tetragonal FeCo2Ni3(110) (space group P4mm), 3.5 Å film | AM05 | work function: 4.48 eV
orthorhombic SnSiO4(100) (space group Pmn21), 8.9 Å film | PBE+D3 | ionization energy: 6.38 eV
monoclinic GaAlO3(100) (space group C2/m), 17.3 Å film | DFT (PBE) | calculated band gap: 3.43 eV; vs lab value: GaAlO3 (alloy, R-3c): band gap 6.45 eV (film, XPS energy-loss onset)
monoclinic WMo2S6 (space group Cm), two-dimensional structure, 4 layers | PBE+D3(BJ) | calculated band gap: 0.90 eV
BNbO4 (space group I41/amd), (110) surface, 8.7 Å film | DFT-LDA | mean distance to the nearest neighbour: 1.555 Å | distance between the film's outermost nuclei: 8.291 Å | shortest distance between two atoms: 1.445 Å
Pb4SeS3, two-dimensional structure | DFT (PBE) (remark: doubtful) | electron affinity: 4.70 eV
rhombohedral TiNbRu4Al2 (space group R-3m) | DFT (r2SCAN) (remark: doubtful) | density of states within about 0.4 eV of the Fermi level: 0.457 states/eV per atom
orthorhombic Ge2SSe (space group Pmc21), two-dimensional structure, 2 layers | DFT-LDA (remark: doubtful: it includes the strain energy of another functional's geometry) | cleavage energy: 0.49 J/m2